According to HSE06+D3, tetragonal BiOI (space group P4/nmm) has an energy of formation of -1.00 eV/atom.

According to r2SCAN+rVV10, chalcopyrite AgInSe2 (space group I-42d) has an energy of formation of -0.50 eV/atom. Experiment gives it a formation enthalpy of -241.8 kJ/mol.

According to DFT (r2SCAN), GeTb2Te (space group R-3m, rhombohedral) has an energy of formation of -1.43 eV/atom.

At the DFT (r2SCAN) level, AuLi3 (space group Fm-3m, cubic) shows an energy of formation of -0.39 eV/atom.

According to rev-vdW-DF2, Bi2In3 (space group P-3m1, trigonal) has an energy of formation of 0.04 eV/atom.

According to DFT (PBEsol), Ba2Pt4Sb2S (space group P-3m1) has an energy of formation of -0.89 eV/atom.

At the r2SCAN+rVV10 level, Se4SnSrZn (space group Ama2, orthorhombic) shows an energy of formation of -1.10 eV/atom.

According to r2SCAN+D4, tetragonal SiS2 (space group I-42d) has an energy of formation of -0.75 eV/atom. Experiment gives SiS2 (Ibam) a formation enthalpy of -0.88 eV/atom (298 K, thermochemical tables).

At the DFT (r2SCAN) level, ScMgRh2 (space group Fm-3m) shows an energy of formation of -0.84 eV/atom.

According to DFT (r2SCAN), CaScNi2As2 (space group P63/mmc) has an energy of formation of -0.98 eV/atom.

According to DFT (r2SCAN), TcIr (space group Pmma) has an energy of formation of -0.33 eV/atom.

At the DFT (r2SCAN) level, Cs2NaLuCl6 double perovskite (space group Fm-3m) shows an energy of formation of -2.46 eV/atom. In experiments on Cs2NaLuCl6 (Fm-3m), the formation enthalpy is -2390 kJ/mol (ideal cryolite (elpasolite), cubic, single crystal, 298 K, solution calorimetry with thermochemical cycle).

At the DFT (r2SCAN) level, HfBe12 (space group I4/mmm) shows an energy of formation of -0.17 eV/atom.

According to DFT (r2SCAN), TmAg2AsSe4 (space group P2) has an energy of formation of -0.73 eV/atom.

At the DFT (r2SCAN) level, In3BS3 (space group P21/m) shows an energy of formation of -0.40 eV/atom.

According to r2SCAN+rVV10, GeInTe (space group R-3m, rhombohedral) has an energy of formation of -0.25 eV/atom.

According to DFT (PBE), Al2BaRh2 (space group I4/mmm, tetragonal) has an energy of formation of -0.66 eV/atom.

At the DFT (r2SCAN) level, Li5Nb5O24W3 (space group R3, rhombohedral) shows an energy of formation of -2.63 eV/atom.

According to r2SCAN+D4, INbTe4 (space group P-1, triclinic) has an energy of formation of -0.38 eV/atom.

At the hybrid DFT (HSE06) level, Li2Pt (space group Fm-3m) shows an energy of formation of -0.24 eV/atom.

At the DFT (r2SCAN) level, PdSbZr (space group Pnma, orthorhombic) shows an energy of formation of -0.80 eV/atom.

At the optB86b-vdW level, BiF3Hg (space group R3m, rhombohedral) shows an energy of formation of -1.89 eV/atom.

According to r2SCAN+rVV10, Tl2HgS2 (space group Pbam) has an energy of formation of -0.33 eV/atom.

At the r2SCAN+rVV10 level, YBH (space group Cmcm) shows an energy of formation of -0.68 eV/atom.

At the DFT (r2SCAN) level, RhCuH3 (space group P3m1) shows an energy of formation of 0.08 eV/atom.

At the DFT (r2SCAN) level, HgO6Sb2 (space group P-31m, trigonal) shows an energy of formation of -1.28 eV/atom.

At the r2SCAN+rVV10 level, Li4Rb2Te7Zn2 (space group C2/m, monoclinic) shows an energy of formation of -0.86 eV/atom.

According to hybrid DFT (HSE06), Ag2K2Na2Se3 (space group I4mm, tetragonal) has an energy of formation of -0.88 eV/atom.

According to r2SCAN+rVV10, CsAgF6 (space group R-3m) has an energy of formation of -1.56 eV/atom.

At the DFT (r2SCAN) level, Li2PPt (space group R3m, rhombohedral) shows an energy of formation of -0.81 eV/atom.

At the DFT (r2SCAN) level, sodium hexafluoroyttrate (space group P-1, triclinic) shows an energy of formation of -3.56 eV/atom.

According to r2SCAN+rVV10, lizardite (H4Mg3O9Si2) (space group P31m, trigonal) has an energy of formation of -2.46 eV/atom. Measurements on H4Mg3O9Si2 (chrysotile, antigorite) find a formation enthalpy of -4360 kJ/mol (298.15 K).